{"formula": "Hf4Se3Te5", "sg": "P3m1", "xc": "PBE+D3(BJ)", "ΔEf [eV atom⁻¹]": -1.00}
{"formula": "m-ZrO2", "experiment": "volume = 11.88 Å³/atom (diffraction)", "xc": "PBE", "average volume per atom [Å^3/atom]": 12.0}
{"formula": "TaCo3", "sg": "R-3m", "case": "(0001) surface, 16.4 Å film", "xc": "PET-OMat-S (machine-learned potential)", "surface energy [J/m²]": 2.38}
{"formula": "Sb2Te3", "sg": "R-3m", "case": "sheet, 3 layers", "experiment": "bulk Sb2Te3 (tetradymite, R-3m): band gap = 0.3 eV (298 K)", "xc": "PBE+D3(BJ)", "calculated energy gap [eV]": 0.26}
{"formula": "NaCl-type SnAs (001)", "case": "thickness t = 14.3 Å", "xc": "WC", "remark": "doubtful", "N(E) within ~0.2 eV of EF [states/eV per atom]": 0.406}
{"formula": "Ga2O3", "sg": "P-1", "case": "neutral O vacancy (site 3 of 3), 30-atom cell", "experiment": "undoped Ga2O3 (β, monoclinic): band gap = 4.6 eV (direct, approximate)", "xc": "PBE", "calculated largest energy gap near the Fermi level [eV]": 1.863, "calculated HOMO-LUMO energy gap ΔEHL [eV]": 1.863}
{"formula": "ordered W0.5Mo0.5Se2", "sg": "P-1, #2", "case": "Bi dopant on a Mo site (Bi_Mo), 1-in-4 replacement", "xc": "PBE+rVV10L", "remark": "doubtful: it includes the strain energy of another functional's geometry", "ΔE_sub [eV]": 5.17}
{"formula": "Cd2MgS3", "sg": "P3m1", "case": "(11-20) surface, 6.1 Å film", "xc": "optB86b-vdW", "electron affinity χ [eV]": 3.97}
{"formula": "LiLaInGa5", "sg": "P4/mmm, #123", "xc": "PET-OMat-S (machine-learned potential)", "mixing enthalpy with respect to P4/mmm LiLaIn6 and P4/mmm LiLaGa6 [meV atom⁻¹]": 18.13}
{"formula": "AlBN2", "case": "(11-20)-oriented film, thickness ≈ 7 Å", "xc": "rev-vdW-DF2", "electron affinity χ [eV]": 2.73}
{"formula": "BAl2P2As (100)", "sg": "Imm2, #44", "case": "thickness t = 7.3 Å", "xc": "CHGNet 0.3.0 (machine-learned potential)", "surface energy [J/m²]": 0.38}
{"formula": "TiZrSnS6", "case": "two-dimensional crystal", "xc": "PBEsol", "valence band maximum below the vacuum level [eV]": 6.34}
{"formula": "AlBAs2 (11-20)", "sg": "R3m, #160", "case": "thickness t = 3.7 Å", "xc": "r2SCAN", "valence band maximum below the vacuum level [eV]": 5.73}
{"formula": "Sn3Ge2Si", "sg": "P3m1, #156", "case": "As dopant on a Sn site (As_Sn) (next to 3 Ge and 1 Sn), 1-in-12 replacement", "xc": "PET-MAD-S 1.6 (machine-learned potential)", "ΔE_sub [eV]": 0.41}
{"formula": "AuCu4 (10-11)", "sg": "R-3m, #166", "case": "thickness t = 9.2 Å", "xc": "vdW-DF-C09", "N(E) within ~0.2 eV of EF [states/eV per atom]": 0.285}
{"formula": "TaMoSSe3", "sg": "P3m1, #156", "case": "Br dopant on a S site (Br_S), 1-in-4 replacement", "xc": "rev-vdW-DF2", "a-axis lattice constant [angstrom]": 3.357, "length of lattice vector c [angstrom]": 12.71, "⟨d⟩ from the doped site to its 3 NNs [angstrom]": 2.631, "change in cell volume per atom [%]": 0.298}